CdI2-type MgI2 [P-3m1], -1.6% biaxial strain in the (0001) plane by r²SCAN+D3(BJ) (remark: without LO-TO splitting) -> top zone-centre optical mode 275 cm⁻¹
cubic Laves phase yttrium dialuminide by WC (remark: without LO-TO splitting) -> top zone-centre optical mode 407 cm⁻¹
hcp titanium by PBEsol (remark: without LO-TO splitting) -> top zone-centre optical mode 196 cm⁻¹
Mg3ZnO4 [Cmmm] by SevenNet-0 (machine-learned potential) (remark: without LO-TO splitting) -> top zone-centre optical mode 547 cm⁻¹
tetragonal Mg2SnSiN4 [No. 82] by PBE (remark: without LO-TO splitting) -> top zone-centre optical mode 750 cm⁻¹
tetragonal Rb2NaSbI6 [No. 123] by MACE-MPA-0 (machine-learned potential) (remark: without LO-TO splitting) -> top zone-centre optical mode 164 cm⁻¹
tetragonal CdZnSe2 [No. 115] by PBE (remark: without LO-TO splitting) -> top zone-centre optical mode 185 cm⁻¹
orthorhombic TaAlB4 [No. 47] by MACE-MPA-0 (machine-learned potential) (remark: without LO-TO splitting) -> top zone-centre optical mode 815 cm⁻¹
α-silicon nitride [No. 159] by SevenNet-l3i5 (machine-learned potential) (remark: without LO-TO splitting) -> top zone-centre optical mode 1002 cm⁻¹; vs experiment: highest zone-centre phonon 1034 cm⁻¹ (powder, Raman spectroscopy at room temperature)
rhombohedral bismuth(III) selenide by r²SCAN+rVV10 (remark: without LO-TO splitting) -> top zone-centre optical mode 183 cm⁻¹; vs experiment: highest zone-centre phonon 174.5 cm⁻¹ (single crystal, Raman scattering)
monoclinic WMo3N4 [No. 12] by PBE (remark: without LO-TO splitting) -> top zone-centre optical mode 605 cm⁻¹
hcp Co [P63/mmc] by EAM (force field) (remark: without LO-TO splitting) -> top zone-centre optical mode 320 cm⁻¹
rhombohedral SiGe [No. 166], -0.5% equibiaxial strain in (11-20) by GFN1-xTB (tight binding) (remark: without LO-TO splitting) -> top zone-centre optical mode 397 cm⁻¹; vs experiment: Si0.5Ge0.5 (diamond-type random alloy, Fd-3m): highest zone-centre phonon 490 cm⁻¹ (film, 300 K, Raman scattering)
cubic SiSn [No. 225], +0.75% equibiaxial strain in (001) by PBE (remark: without LO-TO splitting) -> top zone-centre optical mode 189 cm⁻¹
alpha-W2C [P-3m1], +1.6% biaxial strain in the (0001) plane by MACE-MPA-0 (machine-learned potential) (remark: without LO-TO splitting) -> top zone-centre optical mode 473 cm⁻¹
monoclinic Al4PAsSb2 [No. 6] by PET-OMat-S (machine-learned potential) (remark: without LO-TO splitting) -> top zone-centre optical mode 396 cm⁻¹